[r2SCAN] TaW4Mo (space group P21/m), neutral W-on-Mo antisite, 24-atom cell: near-Fermi-level density of states (DOS, window half-width ≈ 0.4 eV) = 0.376 states/eV per atom
[r2SCAN] Rh3In (space group Pmmn), (100) surface, 9.0 Å film: surface formation energy = 1.57 J m⁻²
[r2SCAN+D3(BJ)] Pd7YSi2 (100) surface (space group I4/mmm), 6.0 Å film: near-Fermi-level density of states (DOS, window half-width ≈ 0.2 eV) = 0.370 states/eV per atom
[LDA] RuK2Cl4Br2 (101) surface (space group I4/mmm), 11.4 Å film: near-Fermi-level density of states (DOS, window half-width ≈ 0.2 eV) = 0.679 states/eV per atom, degree of spin polarisation around E_F = -99.37 %, max. atomic spin moment m_s = 1.404 Bohr magnetons
[HSE03] Zr4Mg3 (0001) surface (space group P6_3/m), 9.9 Å film (remark: doubtful: it includes the strain energy of another functional's geometry): surface formation energy = 1.30 J m⁻²
[HSE06] Ag2Pd9Mo (space group P4/mmm), neutral Pd vacancy (site 1 of 4), 24-atom cell: near-Fermi-level density of states (DOS, window half-width ≈ 0.4 eV) = 0.565 states/eV per atom
[MACE-MPA-0 (machine-learned potential)] PtCu8 (space group I4/mmm), neutral N interstitial, 27-atom cell, from the pure elements: E_f = 2.02 eV
[r2SCAN] MoLi2NaF6 (space group R-3), substitutional O impurity at the F site, 1 in 24: net spin magnetisation per cell = 11 Bohr magnetons, max. atomic spin moment m_s = 1.989 Bohr magnetons
[PBEsol] Al3NiY (010) surface (space group Pnma), 4.0 Å film: near-Fermi-level density of states (DOS, window half-width ≈ 0.2 eV) = 0.944 states/eV per atom
[vdW-DF3-opt1] Al3GaW3Ge2 (space group C2), neutral C in an interstitial position, 27-atom cell: near-Fermi-level density of states (DOS, window half-width ≈ 0.4 eV) = 0.386 states/eV per atom
[LDA] K2BC3N3 (space group Fdd2), (010) surface, 10.0 Å film: electron affinity (EA) = 1.61 eV
[HSE06] ordered CuIn0.5Ga0.5Te2 (space group I-42m), substitutional Zn impurity at the Ga site, 1 in 4: calculated largest energy gap near the Fermi level = 0.774 eV, calculated energy gap between occupied and unoccupied states = 0.000 eV; vs expt.: CuIn0.5Ga0.5Te2 (alloy, I-42d): band gap = 1.27 eV (film, optical absorption)